Simulation summary

rhombohedral NdNaS2 (R-3m), +1% (0001) biaxial strain, out-of-plane dimension fixed by r2SCAN0+D4 -> calculated band gap 4.19 eV
orthorhombic TiZrPbSnO6 (Imm2), -1.2% equibiaxial strain in (001) by SCAN -> calculated direct band gap 2.631 eV
Mg4AsCl5 (P-62m) by vdW-DF-cx -> calculated direct band gap 2.635 eV
orthorhombic In2SeS (Pmn21), at 6 GPa by GGA-PBE -> d_max from S to its first coordination shell 2.635 angstrom, volumetric strain -17.79 %
CsNaHI (P4mm) by GW (G0W0@PBE) -> calculated direct band gap 5.440 eV
Ir2NiCuAl8 (C222) by GGA-PBEsol -> formation energy -0.48 eV/atom
tetragonal GeSi3 (P-4m2) by Tersoff (force field) (remark: without LO-TO splitting) -> highest Γ-point phonon frequency 518 cm⁻¹ [measured: Si0.75Ge0.25 (diamond-type random alloy, Fd-3m): highest zone-centre phonon = 502 cm⁻¹ (film, 300 K, Raman scattering)]
γ-copper(I) iodide by GGA-PBE -> volume per atom 28.5 A^3/atom [measured: volume = 29.08 Å³/atom (diffraction)]
monoclinic Sr2SbVO6 (Pm), -2% [100] uniaxial strain by GGA-PBE -> unit-cell edge length a 3.805 angstrom, lattice constant b 6.199 angstrom, lattice constant c 7.134 angstrom, mass density 4.541 g/cm³, mean nearest-neighbor separation 1.996 angstrom, minimum first-shell distance around Sr 2.523 angstrom
NbCo6Ge6 (P6/mmm), on the lattice of NbRh6Ge6 by LDA -> DOS near EF (about ±0.4 eV) 1.031 states/eV per atom
layered perovskite Sr2RuO4 (I4/mmm), +2% uniaxial strain along [100] by LDA -> calculated band gap 0.00 eV
MnClI, two-dimensional structure by GGA-PBEsol (remark: not the ground state) -> magnetic moment 1.67 Bohr magnetons per atom
orthorhombic Zr3HfO8 (Pmm2) by GGA-PBEsol -> unit-cell edge length a 3.579 angstrom, lattice constant b 7.155 angstrom, lattice constant c 5.165 angstrom, mass density 7.285 g/cm³, mean nearest-neighbor separation 2.070 angstrom, minimum first-shell distance around Hf 2.062 angstrom
CoNiAl2 (P4/mmm) by SevenNet-0 (machine-learned potential) -> volume per atom 11.9 A^3/atom
rhombohedral Ta3Zr2 (R-3m) by EAM (force field) -> bulk modulus K 156 GPa
D03 Cu3Al (Fm-3m) by r²SCAN -> volume per atom 12.1 A^3/atom
InSn (Cmme) by GGA-PBE -> lowest optical phonon frequency at Γ (imaginary shown as negative) 16.37 cm⁻¹
alpha-lithium aluminate, -2.4% equibiaxial strain in (0001) by GGA-PBEsol -> E(ε) − E(0) 15.77 meV per atom, average in-plane stress (tensile positive) -13.15 GPa
orthorhombic Si3C2 (Imm2) by SevenNet-0 (machine-learned potential) (remark: doubtful: it includes the strain energy of another functional's geometry) -> formation energy 0.44 eV/atom
hcp scandium by r²SCAN (remark: without LO-TO splitting) -> highest Γ-point phonon frequency 236 cm⁻¹ [measured: highest zone-centre phonon = 230.5 cm⁻¹ (inelastic neutron scattering)]
CsCl-type ZnAu by WC -> volume per atom 15.4 A^3/atom [measured: volume = 16.23 Å³/atom (diffraction)]
Sn3As4 (P-43m) by LDA -> effective mass of electrons 0.12 m_0
trigonal Ge2NbAsTe5 (P3m1) by rev-vdW-DF2 -> formation energy -0.08 eV/atom
cadmium telluride, [001] axis strained by +3.6%, remaining dimensions unchanged by PBE+D3(BJ) -> lowest optical phonon frequency at Γ (imaginary shown as negative) 144.6 cm⁻¹